PdTe2, sheet by PBEsol (remark: without LO-TO splitting) → highest phonon wavenumber at q = 0 (without LO–TO splitting) 226 1/cm
trigonal HfW3Se6Te2 [#156] by PBE → calculated VBM–CBM gap 0.00 eV
monoclinic Mo3VN2 [#12] by LDA → ΔE_f -0.74 eV per atom
fcc Co by optB86b-vdW → net magnetization 1.60 Bohr magnetons per atom [experiment: net moment 1.75 μB/atom (extrapolated to 0 K, by extrapolation from cubic alloys)]
K3Cu3As2 [R-3m], +1.5% biaxial strain in the (0001) plane by r2SCAN → ε_zz (z normal to the (0001) plane) -1.097 %
tetragonal SnGe [#119] by LAK (remark: doubtful: it includes the strain energy of another functional's geometry) → ΔE_f 0.47 eV per atom
rhombohedral AlInSc2O6 [#146] by r2SCANh → calculated VBM–CBM gap 5.24 eV
monoclinic Al4Ga4N5P3 [#6], -0.75% uniaxial strain along [001] by PBE → longest center-to-vertex distance in the Ga coordination polyhedron 2.298 angstrom, avg. transverse strain ε_T 0.229 %